Computed values

DFT-PBE predicts that CuBe2AlS4 (I-4) has an energy of formation of -0.93 eV per atom.

r2SCAN+U gives cubic CrGaRb2Cl6 (Fm-3m, No. 225) a volume of 27.2 Å³ per atom.

DFT-PBE gives tetragonal WNbMnO6 (P42nm, No. 102) a volume of 11.4 Å³ per atom.

DFT-PBE predicts that tetragonal CaSO4 (I-42m, No. 121) has a volume of 13.1 Å³ per atom. Experiment gives CaSO4 (Cmcm) a volume of 12.73 Å³/atom (diffraction).

DFT-r2SCAN predicts that rhombohedral UThN2 (R-3m, No. 166) has a density of 12.98 g/cm³, an energy above competing phases of 12 meV/atom, a cohesive energy of 6.86 eV/atom and a states at Fermi level of 0.47 per eV per atom.

r2SCAN+U predicts that cubic perovskite AgNiF3 (Pm-3m) has a bulk modulus of 103 GPa.

DFT-r2SCAN predicts that orthorhombic Ni3Re4Mo (Amm2, No. 38) has a net moment of 0.00 μB per atom.

r2SCAN+U predicts that FeSbF6 (R-3) has a volume of 14.9 Å³ per atom.

r2SCAN+rVV10 predicts that KLi2PS4 (I-42m) has an energy of formation of -1.14 eV per atom.

DFT-r2SCAN gives Mg16TiAl12 (I-43m) a volume of 19.3 Å³ per atom.

DFT-HSE06 gives triclinic AlSb2Te2Cl4 (P-1, No. 2) a calculated least direct gap of 1.42 eV.

r2SCAN+rVV10 gives tetragonal PaBiO4 (I41/amd, No. 141) a net moment of 0.00 μB per atom.

DFT-r2SCAN gives hexagonal HfC (P63/mmc, No. 194) a volume of 13.2 Å³ per atom.

r2SCAN+rVV10 predicts that tetragonal Cr2Ca2Ge2C (I4/mmm, No. 139) has a density of 4.62 g/cm³, an energy above competing phases of 42 meV/atom, a cohesive energy of 4.38 eV/atom and a states at Fermi level of 0.41 per eV per atom.

r2SCAN+rVV10 predicts that monoclinic Zn3Cs2TeS3 (C2, No. 5) has a density of 4.58 g/cm³, an energy above competing phases of 30 meV/atom and a cohesive energy of 3.12 eV/atom.

DFT-r2SCAN gives orthorhombic InSr2BSe5 (Pmc21, No. 26) a net moment of 0.00 μB per atom.

DFT-HSE06 gives Na2PdPtH6 (Fm-3m) a density of 6.17 g/cm³ and an energy above competing phases of 28 meV/atom.

r2SCAN+rVV10 predicts that tetragonal NiBaC2 (P4/mmm, No. 123) has a shear modulus of 24 GPa and a Young's modulus of 65 GPa.

r2SCAN+rVV10 gives orthorhombic PdRbSb (Cmcm, No. 63) a volume of 35.0 Å³ per atom.

r2SCAN+U predicts that AlWF6 (C2/m) has a volume of 12.5 Å³ per atom.

a learned potential gives rhombohedral Mn4Li3O7 (R3, No. 146) (pair: Li Mn) a cost of the cheapest exchange of two atoms by a learned potential of 0.23 eV and a height of the lowest other order in a small cell by a learned potential of -14 meV per atom.

r2SCAN+D4 predicts that Bi2O2S (Pnnm) has a net moment of 0.00 μB per atom.

r2SCAN+U+rVV10 gives monoclinic Ti2CsCl7 (P2/c, No. 13) an energy of formation of -2.04 eV per atom.

G0W0 from r2SCAN gives Ca7NbSi2N9 (P21/m) a calculated excess of the least direct gap over the band gap by G0W0, before the exciton of 0.00 eV.